crystal & symmetry & system & experiment & functional & remark & result \\
\hline
Ru4CoAu4 & I4/mmm & -3.6% biaxial strain in the (100) plane & - & HISS & doubtful: this method may have relaxed the cell to another structure than the given one & magnetic moment 1.23 μ_B/atom \\
La4PTe2Se & P2/m & - & - & MACE-MPA-0 (machine-learned potential) & - & V/N 31.0 A^3/atom \\
La$_4$AgAuGa$_4$ & Cm, no. 8 & - & - & PBEsol & - & average first-shell bond length around the Ga site 2.640 angstrom \\
Zn3In2Se6 & R3 & +0.75% uniaxial strain along [11-20] & - & r2SCAN & - & electron band mass 0.14 m_0 \\
PtTiNb$_2$S$_8$ & P3m1, no. 156 & - & - & r²SCAN+D3(BJ) & - & density of electronic states g(E) within roughly 0.4 eV on either side of the Fermi level 0.358 states/eV per atom \\
vacancy-ordered double perovskite Rb$_2$SeBr$_6$ & - & - & - & LDA & - & computed minimum direct band gap 2.025 eV \\
Sr$_2$CrTaO$_6$ & P4/mcc, no. 124 & - & - & PBEsol+SOC & not the ground state; doubtful: it includes the strain energy of another functional's geometry & relative energy vs. I4/m ordering 35.67 meV/atom \\
Hf$_4$TiV & Amm2, no. 38 & - & - & PBEsol & - & V/N 19.4 A^3/atom \\
Mn$_2$GeBr$_6$ & C2/m, no. 12 & - & - & MVS & doubtful & electron band mass 1.61 m_0 \\
chalcopyrite CdGeP2 & I-42d & +0.8% biaxial strain in the (110) plane & unstrained CdGeP2 (chalcopyrite, I-42d): refractive index = 3.15 (at 10600 nm) & PBEsol & - & energy at which optical absorption first reaches 10 per micrometre 1.699 eV; reflectance at 589 nm 43.75 %; 589 nm refractive index 4.204; imaginary part of the refractive index at 589 nm 1.677; 193 nm refractive index 1.334; imaginary part of the refractive index at 193 nm 2.527 \\
Sc2InSe & R-3m & +1.5% uniaxial strain along [11-20] & - & r2SCAN & - & density of electronic states g(E) within roughly 0.2 eV on either side of the Fermi level 0.526 states/eV per atom; ⟨v$_F$⟩ 4.069 10⁵ m/s; strain energy 1.064 meV/atom; stress along the uniaxial loading direction (positive for tension) 1.009 GPa \\
NiAgSn$_8$ & C222, no. 21 & - & - & r²SCAN+rVV10 & - & density of electronic states g(E) within roughly 0.2 eV on either side of the Fermi level 0.394 states/eV per atom \\
VO & P$\bar{6}$2m, no. 189 & using the TiO cell parameters & - & LAK & - & magnetic moment 0.57 μ_B/atom \\
Ba$_2$Mg$_2$Sb$_3$ & C2/m, no. 12 & - & - & LDA & doubtful: it includes the strain energy of another functional's geometry & formation energy -0.91 eV atom⁻¹ \\
Hf$_2$S$_3$Se & Cm, no. 8 & - & - & rVV10 & without LO-TO splitting & ω$_{max}$(Γ) 356 1/cm \\
C7H4I2Se & P21/m & - & - & r²SCAN+D3(BJ)-ATM & - & V/N 15.9 A^3/atom \\
W$_2$GaC & R3m, no. 160 & - & - & SOGGA11 & - & V/N 13.6 A^3/atom \\
ZrTiS$_4$ & C2/m, no. 12 & - & - & r2SCAN & - & D$_{calc}$ 3.334 g/cm^3; mean nearest-neighbour (NN) spacing 2.406 angstrom; a 11.82 angstrom; unit-cell edge length b 4.969 angstrom; c 9.936 angstrom; cell angle beta (conventional cell) 114.1 ° \\
AgSbO$_2$ & R$\bar{3}$m, no. 166 & - & - & r2SCAN & - & ⟨v$_F$⟩ 3.147 10⁵ m/s \\
MgIn2SeSTe2 & P1 & P1 order with 50% unlike pairs & - & HSE06 & - & computed bandgap 1.05 eV \\
YMnSb$_2$ & P4/nmm, no. 129 & - & - & r2SCAN & - & density of electronic states g(E) within roughly 0.2 eV on either side of the Fermi level 0.655 states/eV per atom; largest on-site spin moment 3.962 Bohr magnetons \\
Sn$_5$CdSe$_6$ & C2/m, no. 12 & - & - & vdW-DF-cx & doubtful: it includes the strain energy of another functional's geometry & formation energy -0.52 eV atom⁻¹ \\
Fe$_4$Co$_2$PdNi & P4mm, no. 99 & under an applied pressure of 2 GPa & - & PBEsol & - & density of electronic states g(E) within roughly 0.2 eV on either side of the Fermi level 0.945 states/eV per atom; degree of spin polarisation around E$_F$ -67.96 %; largest on-site spin moment 2.809 Bohr magnetons \\
fcc Au & - & (111) biaxial strain, ε = -1.5% & unstrained Au (Fm-3m): volume = 16.88 Å³/atom (293 K, diffraction) & rSCAN & - & V/N 17.6 A^3/atom \\